Simulation summary

Compound; Symmetry; Case; Functional; Ionization energy [eV]; measured
LiAlF4; P2_1/c; (011) surface; DFT-r2SCAN; 9.62; -
Pb2RuI6; P-31m; (0001) surface; DFT-r2SCAN; 5.12; -
Ti6NbV7S26; P-3; (0001) surface; DFT-r2SCAN; 5.54; -
ZrSe2; I4_1/amd; (101) surface; DFT-r2SCAN; 5.95; ZrSe2 (P-3m1): ionisation energy = 6.12 eV (single crystal, (001) face, photoemission)